DFT results

Q: What does r2SCAN+U give for CsCoO2 [C2]?
A: The largest local moment is 2.71 Bohr magnetons, the saturation magnetic polarisation Js is 0.00 T and the magnetic energy difference ΔE = E_other − EFM (lowest-energy other order) is -292 meV per magnetic atom.
As measured, CsCoO2 (Cmce) has an ordered moment of 2.628 μB (for Co, 300 K, neutron powder diffraction).

Task: estimate the DFT (PBE) result for rhombohedral EuMo6S8.
Answer: net magnetic moment μ 0.43 μB per atom

Q: What does r2SCAN+U give for tetragonal scheelite BVO?
A: The ρ is 7.05 g/cm^3 and the energy relative to competing phases is -60 meV per atom.
In experiments on BiVO4 (pucherite, Pbcn), the density is 6.57 g/cm³ (calculated from X-ray cell).

Task: estimate the DFT (r2SCAN) result for NaCoS2 [R-3m].
Answer: ρ 3.76 g/cm^3, energy relative to competing phases 10 meV per atom and cohesive energy of the solid 3.75 eV atom⁻¹

Q: What does DFT (r2SCAN) give for LiB4F13 [P1]?
A: The cell volume per atom is 11.7 A^3/atom.

Task: estimate the DFT (r2SCAN) result for SrPd2AuGa2 [Imma].
Answer: net magnetic moment μ 0.00 μB per atom

Task: estimate the r2SCAN+U result for CoAsO4 [P21/c] (spin polarization neglected).
Answer: ΔEf -1.31 eV atom⁻¹

Q: What does DFT (r2SCAN) give for GdAuBi [P63/mmc]?
A: The net magnetic moment μ is 0.00 μB per atom.

Q: What does r2SCAN+U give for La2Ni2O5 [Cmmm]?
A: The ΔEf is -2.53 eV atom⁻¹.

Task: estimate the r2SCAN+rVV10 result for Mg2TiO3(TeO3) [P-3].
Answer: ρ 4.28 g/cm^3, energy relative to competing phases 29 meV per atom and cohesive energy of the solid 5.41 eV atom⁻¹

Q: What does r2SCAN+rVV10 give for krettnichite (PbMn2V2O8(OH)2)?
A: The ρ is 4.93 g/cm^3, the energy relative to competing phases is -4 meV per atom and the cohesive energy of the solid is 5.20 eV atom⁻¹.

Task: estimate the r2SCAN+rVV10 result for LaAlTeO6 [P-31c].
Answer: ρ 5.59 g/cm^3 and cohesive energy of the solid 5.71 eV atom⁻¹

Task: estimate the hybrid DFT (HSE06) result for LiCu3HfSe4 [P-43m].
Answer: theoretical direct band gap 2.86 eV, ρ 5.74 g/cm^3 and energy relative to competing phases -9 meV per atom

Q: What does DFT (r2SCAN) give for HfNiP [P63/mmc]?
A: The bulk modulus K is 196 GPa.

Q: What does DFT (r2SCAN) give for K5Au4Cl [R-3m]?
A: The ρ is 5.67 g/cm^3 and the cohesive energy of the solid is 2.59 eV atom⁻¹.

Task: estimate the hybrid DFT (HSE06) result for AgCuS (silver copper sulfide) [Cmcm].
Answer: theoretical direct band gap 1.97 eV
In experiments on AgCuS (room-temperature orthorhombic (beta), Cmc21), the band gap is 0.9 eV (optical diffuse reflectance).

Task: estimate the r2SCAN+U result for Sr2CrF6 [Immm].
Answer: largest local moment 3.32 Bohr magnetons, saturation magnetic polarisation Js 0.00 T and magnetic energy difference ΔE = E_other − EFM (lowest-energy other order) -2 meV per magnetic atom

Task: estimate the r2SCAN+rVV10 result for GaBAs2 [I-42d].
Answer: ΔEf -0.18 eV atom⁻¹

Task: estimate the DFT (r2SCAN) result for BaPdH6 [R-3m].
Answer: net magnetic moment μ 0.00 μB per atom

Q: What does DFT (r2SCAN) give for Mg6Pb2Si [Immm]?
A: The cell volume per atom is 24.7 A^3/atom.

Task: estimate the DFT (r2SCAN) result for NbTcAl [Cmcm].
Answer: ρ 7.70 g/cm^3, energy relative to competing phases 83 meV per atom, cohesive energy of the solid 5.81 eV atom⁻¹ and D(EF) 0.79 per eV per atom

Q: What does r2SCAN+U give for Rb3Fe4Cl12 [R-3]?
A: The ρ is 3.10 g/cm^3 and the energy relative to competing phases is 53 meV per atom.

Task: estimate the DFT (r2SCAN) result for FePS3 [C2/m].
Answer: ρ 2.98 g/cm^3 and cohesive energy of the solid 3.79 eV atom⁻¹
When it is measured, the density is 3.1 g/cm³ (X-ray density, X-ray diffraction).

Task: estimate the hybrid DFT (HSE06) result for Hf3Ni4Sb4 [I-42m].
Answer: theoretical E_gap 0.85 eV